First-principles data

compound & symmetry & system & measured & functional & remark & volume [Å³ per atom] \\
\hline
tin(IV) selenide & Fd-3m & - & SnSe2 (P-3m1): volume = 25.64 Å³/atom (diffraction) & PBEsol & - & 26.4 \\
CGa2S & P3m1 & - & - & rSCAN & doubtful: the cell isn't fully relaxed & 16.0 \\
Mg4ZrSnO8 & P2/m & +1.5% biaxial strain in the (001) plane & - & MACE-MPA-0+D3(BJ) (machine-learned potential) & - & 11.7 \\
Ag11CuSn4 & Fmm2 & ε_biax = +3% in the (010) plane & - & PBE & - & 19.7 \\
Li5Fe2Ni3O10 & P-1 & - & - & PBE+U & - & 9.0 \\
In5GaAl2As6Sb2 & Pm & - & - & r²SCAN & - & 27.9 \\
RbLiTa2O6 & Fm-3m & at 10 GPa & - & PET-OMat-S (machine-learned potential) & - & 12.3 \\
Pd3Pt2RuSi3 & Pm & -0.75% [100] uniaxial strain & - & r²SCAN & - & 14.5 \\
Pr2CuS4 & I4/mmm & at 3 GPa & - & MACE-MPA-0 (machine-learned potential) & - & 20.9 \\
ordered Ge0.5Si0.5O2 & Cmmm & ε_biax = -1% in the (100) plane & - & RPBE & - & 9.0 \\
LaAl6 & Pm-3m & - & - & LDA & - & 30.2 \\
NbSi4Ta2Zr & Pmmm & - & - & PET-OMat-S (machine-learned potential) & - & 16.4 \\